Simulation summary

## Cl4 Cs2 F2 Se1 in I4/mmm
PET-MAD-S 1.6 (machine-learned potential) results
remark: without LO-TO splitting
highest phonon wavenumber at q = 0 (without LO–TO splitting): 433 cm-1

## Ir1 Ru1 W2 in I4/mmm
DFT (PBEsol) results
remark: without LO-TO splitting
highest phonon wavenumber at q = 0 (without LO–TO splitting): 210 cm-1

## Ag4 S5 Se3 Si2 Zn2 in P1, +3% uniaxial strain along [100]
r2SCAN meta-GGA results
remark: without LO-TO splitting
highest phonon wavenumber at q = 0 (without LO–TO splitting): 501 cm-1

## C1 Ge3 Hf1 Si3 in R3m
PET-OMat-S (machine-learned potential) results
remark: without LO-TO splitting
highest phonon wavenumber at q = 0 (without LO–TO splitting): 637 cm-1

## Rb2MgCdF6 in Fm-3m
WC results
remark: without LO-TO splitting
highest phonon wavenumber at q = 0 (without LO–TO splitting): 492 cm-1

## Ti5Ir in P4/mmm
DFT (PBEsol) results
remark: without LO-TO splitting
highest phonon wavenumber at q = 0 (without LO–TO splitting): 313 cm-1

## B1 Hf3 N2 in Immm, -2.25% biaxial strain in the (001) plane, other dimensions held
DFT (PBEsol) results
remark: without LO-TO splitting
highest phonon wavenumber at q = 0 (without LO–TO splitting): 712 cm-1

## S1 Se1 Te2 Zr2 in P3m1, -0.8% uniaxial strain along [11-20]
r²SCAN+D3(BJ) results
remark: without LO-TO splitting
highest phonon wavenumber at q = 0 (without LO–TO splitting): 313 cm-1

## ordered Hg₀.₂₅Mg₀.₇₅Se in P4̄3m
r2SCAN meta-GGA results
remark: without LO-TO splitting
highest phonon wavenumber at q = 0 (without LO–TO splitting): 298 cm-1

## Sc2 Zn1 Zr1 in P4/mmm
r2SCAN meta-GGA results
remark: without LO-TO splitting
highest phonon wavenumber at q = 0 (without LO–TO splitting): 196 cm-1

## Pb1 Se1 Te1 Zn1 in R3m, on the lattice of HgZnSeTe
DFT (PBEsol) results
remark: without LO-TO splitting
highest phonon wavenumber at q = 0 (without LO–TO splitting): 249 cm-1

## AgInTe2 in I-42d, -1.6% biaxial strain in the (100) plane
HSE06 hybrid DFT results
remark: without LO-TO splitting
highest phonon wavenumber at q = 0 (without LO–TO splitting): 170 cm-1
experimental value: unstrained AgInTe2 (I-42d): highest zone-centre phonon = 168 cm⁻¹ (far-infrared reflectivity)

## SmIr2Sn2 in I4/mmm
DFT (PBEsol) results
remark: without LO-TO splitting
highest phonon wavenumber at q = 0 (without LO–TO splitting): 226 cm-1

## Ag2 Al1 Cu1 in P4mm
PET-MAD-S 1.6 (machine-learned potential) results
remark: doubtful: it relaxed to a cell whose proportions differ from the given one's by over 8%; without LO-TO splitting
highest phonon wavenumber at q = 0 (without LO–TO splitting): 266 cm-1

## calcium nitride chloride in P6₃/mmc
r2SCAN meta-GGA results
remark: without LO-TO splitting
highest phonon wavenumber at q = 0 (without LO–TO splitting): 521 cm-1

## B2 C1 Ir2 La1 in I4/mmm
MACE-MPA-0 (machine-learned potential) results
remark: without LO-TO splitting
highest phonon wavenumber at q = 0 (without LO–TO splitting): 1160 cm-1

## TlSe-type In₀.₅Ga₀.₅Te, at 1 GPa
r2SCAN meta-GGA results
remark: without LO-TO splitting
highest phonon wavenumber at q = 0 (without LO–TO splitting): 228 cm-1

## Ba1 Ge2 La1 Rh2 in P4mm
PET-OMAD-S (machine-learned potential) results
remark: without LO-TO splitting
highest phonon wavenumber at q = 0 (without LO–TO splitting): 230 cm-1

## Cd1 Se3 Te1 Zn3 in Pmm2, -1.2% uniaxial strain along [010]
HSE06 hybrid DFT results
remark: without LO-TO splitting
highest phonon wavenumber at q = 0 (without LO–TO splitting): 224 cm-1

## Ba2 Br1 Sb1 in P4/mmm, on the lattice of Sr2SbBr
SOGGA results
remark: without LO-TO splitting
highest phonon wavenumber at q = 0 (without LO–TO splitting): 159 cm-1

## cubic antiperovskite Sr₃PbO, +1% biaxial strain in the (110) plane
DFT (PBEsol) results
remark: without LO-TO splitting
highest phonon wavenumber at q = 0 (without LO–TO splitting): 237 cm-1

## Ir2 Pt1 Si4 in R3̄m, at 3 GPa
DFT (PBEsol) results
remark: without LO-TO splitting
highest phonon wavenumber at q = 0 (without LO–TO splitting): 395 cm-1

## Bi1 In1 O6 Sb1 Sc1 in R3
DFT (PBEsol) results
remark: without LO-TO splitting
highest phonon wavenumber at q = 0 (without LO–TO splitting): 645 cm-1

## SrMo2Si2C in P4/mmm, +3.6% shear strain between [100] and [001]
DFT (PBEsol) results
remark: without LO-TO splitting
highest phonon wavenumber at q = 0 (without LO–TO splitting): 574 cm-1

## HfTi5C3 in P31m
DFT (PBEsol) results
remark: without LO-TO splitting
highest phonon wavenumber at q = 0 (without LO–TO splitting): 672 cm-1

## O4 Sr1 Y1 in Cm
MACE-MPA-0 (machine-learned potential) results
remark: without LO-TO splitting
highest phonon wavenumber at q = 0 (without LO–TO splitting): 875 cm-1

## Ag2 Be1 Pb1 Se1 Te3 in P1
PET-OMAD-S (machine-learned potential) results
remark: without LO-TO splitting
highest phonon wavenumber at q = 0 (without LO–TO splitting): 469 cm-1

## K2 O6 Ru1 Zr1 in Fm3̄m
DFT (PBEsol) results
remark: without LO-TO splitting
highest phonon wavenumber at q = 0 (without LO–TO splitting): 829 cm-1

## hexagonal cadmium monosulfide, +0.75% shear strain between [0001] and [1-100]
r2SCAN meta-GGA results
remark: without LO-TO splitting
highest phonon wavenumber at q = 0 (without LO–TO splitting): 297 cm-1
experimental value: CdS (F-43m): highest zone-centre phonon = 246 cm⁻¹ (film, 4.1 nm, 100 K, in situ resonant Raman)

## Hf1 Te1 in Pnma
DFT (PBEsol) results
remark: without LO-TO splitting
highest phonon wavenumber at q = 0 (without LO–TO splitting): 181 cm-1

## O3 Sb1 Y1 in R3m
DFT (PBEsol) results
remark: without LO-TO splitting
highest phonon wavenumber at q = 0 (without LO–TO splitting): 655 cm-1

## As1 Ba1 Ca2 P1 in P4mm
PET-MAD-S 1.6 (machine-learned potential) results
remark: without LO-TO splitting
highest phonon wavenumber at q = 0 (without LO–TO splitting): 314 cm-1